Computed values

HSE06 run on LaPt2AlSi (P4/nmm, No. 129), Al_{Pt}^× center (5-fold site), simulation box of 40 atoms finished: density of states N(E) averaged over approximately E_F ± 0.4 eV = 0.484 states/eV per atom
PBEsol run on In3SnBi (C2/m) (remark: doubtful) finished: density of states N(E) averaged over approximately E_F ± 0.4 eV = 0.455 states/eV per atom
HSE06 run on RbWCl6 (R-3m, No. 166), vanadium substitutional on W, 1-in-4 replacement (remark: doubtful: the cells may be in different spin or electronic states, so their differences needn't come from the stated change) finished: density of states N(E) averaged over approximately E_F ± 0.4 eV = 0.121 states/eV per atom
rev-vdW-DF2 run on Pt2Sn3 (P63/mmc, No. 194), Cu_{Pt} center, 8.33% Cu substitution finished: density of states N(E) averaged over approximately E_F ± 0.4 eV = 0.340 states/eV per atom
AM05 run on B2 iron monoaluminide finished: density of states N(E) averaged over approximately E_F ± 0.4 eV = 1.181 states/eV per atom, spin polarization ratio near the Fermi energy = -57.52 %, largest local magnetic moment (spin contribution) = 0.730 Bohr magnetons [measured: ordered moment = 0 μB (for Fe)]
PBEsol run on VFeMnGeN (Fmmm, No. 69) (remark: doubtful) finished: density of states N(E) averaged over approximately E_F ± 0.4 eV = 0.770 states/eV per atom, spin polarization ratio near the Fermi energy = -0.44 %, largest local magnetic moment (spin contribution) = 1.910 Bohr magnetons, formation energy referenced to the I4/mcm phases of Fe2MnGeN and V2MnGeN = -25.09 meV/atom
r2SCAN run on Zr4InGeN2 (P-6m2, No. 187), V_{In}^× center, simulation box of 32 atoms finished: density of states N(E) averaged over approximately E_F ± 0.4 eV = 0.468 states/eV per atom
mBEEF run on VSnSe4, two-dimensional crystal finished: density of states N(E) averaged over approximately E_F ± 0.4 eV = 0.341 states/eV per atom, spin polarization ratio near the Fermi energy = 61.63 %, largest local magnetic moment (spin contribution) = 1.584 Bohr magnetons
HISS run on Sc3Ge2 (R-3, No. 148) finished: density of states N(E) averaged over approximately E_F ± 0.4 eV = 0.412 states/eV per atom
PBEsol run on CuNi3Sn2Sb (Cm, No. 8) finished: density of states N(E) averaged over approximately E_F ± 0.4 eV = 0.465 states/eV per atom
optB88-vdW run on Mg7In (Fm-3m, No. 225), Pb_{In} center, 1-in-8 replacement finished: density of states N(E) averaged over approximately E_F ± 0.4 eV = 0.391 states/eV per atom
r2SCAN+rVV10 run on HfAuAg (P4/nmm, No. 129) finished: density of states N(E) averaged over approximately E_F ± 0.4 eV = 0.378 states/eV per atom
r2SCAN+D3(BJ) run on TaMo3Se7Te (P3m1, No. 156) finished: density of states N(E) averaged over approximately E_F ± 0.4 eV = 0.225 states/eV per atom
HISS run on ScTi7In2C4P2 (Cm, No. 8), dopants on nearby sites finished: density of states N(E) averaged over approximately E_F ± 0.4 eV = 0.355 states/eV per atom
r2SCAN run on PdAu2Sn3 (R-3c, No. 167), Ag_{Pd} center, 1-in-4 replacement finished: density of states N(E) averaged over approximately E_F ± 0.4 eV = 0.341 states/eV per atom
PBEsol run on Sc3Co2In4 (P-6, No. 174) finished: density of states N(E) averaged over approximately E_F ± 0.4 eV = 0.611 states/eV per atom, spin polarization ratio near the Fermi energy = -10.99 %, largest local magnetic moment (spin contribution) = 0.527 Bohr magnetons